Bi4Fe2O9 (space group Pc) by r²SCAN+U -> calculated smallest direct gap 2.47 eV
tetragonal Mg5SeS4 (space group I4/mmm, No. 139) by HSE06 hybrid DFT -> calculated smallest direct gap 3.66 eV
tetragonal BaC2 (space group I4/mmm, No. 139) by HSE06 hybrid DFT -> calculated smallest direct gap 3.42 eV
delafossite GaAgO2 (space group R-3m, No. 166) by HSE06 hybrid DFT -> calculated smallest direct gap 3.47 eV, bandgap calculated with spin–orbit coupling (SOC) 2.04 eV; vs measured: optical gap 2.4 eV (powder, optical onset); GaAgO2 (Pna21): band gap 2.2 eV (powder)
orthorhombic NiBi6Sr5O12Br6 (space group Amm2, No. 38) by HSE06 hybrid DFT -> calculated smallest direct gap 3.27 eV
trigonal In5Gd3O12 (space group P-3m1, No. 164) by HSE06 hybrid DFT -> calculated smallest direct gap 2.69 eV
matlockite-type PrOCl by HSE06 hybrid DFT (remark: 4f levels left out) -> calculated smallest direct gap 5.92 eV
PtN2O7 (space group P-1) by r²SCAN+rVV10 -> calculated smallest direct gap 1.29 eV
KNiO2 (space group P41212) by HSE06 hybrid DFT -> calculated smallest direct gap 3.33 eV, ρ 3.49 g/cm³
tetragonal Pt3Cs10Ge4 (space group I-42m, No. 121) by HSE06 hybrid DFT -> calculated smallest direct gap 1.53 eV, bandgap calculated with spin–orbit coupling (SOC) 1.48 eV
rhombohedral Ge6AsTe6Br3 (space group R3m, No. 160) by HSE06 hybrid DFT -> calculated smallest direct gap 1.07 eV, bandgap calculated with spin–orbit coupling (SOC) 0.91 eV
orthorhombic TiGeO4 (space group Cmmm, No. 65) by HSE06 hybrid DFT -> calculated smallest direct gap 2.90 eV